Calculated properties

We ran r2SCAN+rVV10 on NbS3 (space group P21/c) and found that its volume is 19.2 Å³/atom.
We ran r2SCAN meta-GGA on Sr3Pd20Si6 (space group Fm-3m) and found that its volume is 16.2 Å³/atom.
When Sr4LaMg5 (space group P4/mmm) is calculated with r2SCAN meta-GGA, the volume is 35.8 Å³/atom.
When LaCoGa (space group C2/m) is calculated with r2SCAN meta-GGA, the volume is 20.0 Å³/atom.
We ran r2SCAN+rVV10 on CaIn2Bi (space group I-4m2) and found that its volume is 27.5 Å³/atom.
When Na3CeV2Se6 (space group C2/m) is calculated with r2SCAN meta-GGA, the volume is 22.9 Å³/atom.
We ran r2SCAN meta-GGA on Rb3(O2)2F (space group Immm) and found that its volume is 20.7 Å³/atom.
We ran r2SCAN meta-GGA on YGa2Sn (space group P4/mmm) and found that its volume is 21.4 Å³/atom.
We ran r2SCAN meta-GGA on titanium pyrophosphate (space group P2_1/c) and found that its volume is 13.4 Å³/atom.
We ran r2SCAN meta-GGA on Mg2Co3Si (space group P63/mmc) and found that its volume is 13.2 Å³/atom.
We ran r2SCAN+U on Bi2MnPd3O8 (space group P-1) and found that its volume is 12.6 Å³/atom.
We ran r2SCAN meta-GGA on Au7Zn3 (space group C2/m) and found that its volume is 16.5 Å³/atom.
When ZrMnNi (space group Amm2) is calculated with r2SCAN meta-GGA, the volume is 15.2 Å³/atom.
When HfTaPt4 (space group C2/m) is calculated with r2SCAN meta-GGA, the volume is 16.6 Å³/atom.
When Y2NiAlSi (space group Imm2) is calculated with r2SCAN meta-GGA, the volume is 19.7 Å³/atom.
We ran r2SCAN meta-GGA on Am3O3S (space group R-3) and found that its volume is 19.5 Å³/atom.
We ran r2SCAN meta-GGA on DyFe4Si2 (space group Pnnm) and found that its volume is 14.2 Å³/atom.
When CoNi2 (space group Pm) is calculated with r2SCAN meta-GGA, the volume is 10.6 Å³/atom.
When ScMg3Pd2 (space group Pmc2_1) is calculated with r2SCAN meta-GGA, the volume is 18.8 Å³/atom.
We ran r2SCAN+rVV10 on FrK4H5 (space group C2/m) and found that its volume is 24.4 Å³/atom.
When Mg2CdOsO6 (space group R3) is calculated with r2SCAN meta-GGA, the volume is 11.3 Å³/atom.
When Sr2VMoO6 (space group Cmme) is calculated with r2SCAN+U, the volume is 12.2 Å³/atom.
We ran r2SCAN meta-GGA on BaPbP2O7 (space group Pnma) and found that its volume is 15.7 Å³/atom.
When Bi3Te4O10Cl5 (space group C2/m) is calculated with r2SCAN+rVV10, the volume is 18.4 Å³/atom. In the lab, it shows a volume of 18.85 Å³/atom (298 K, diffraction).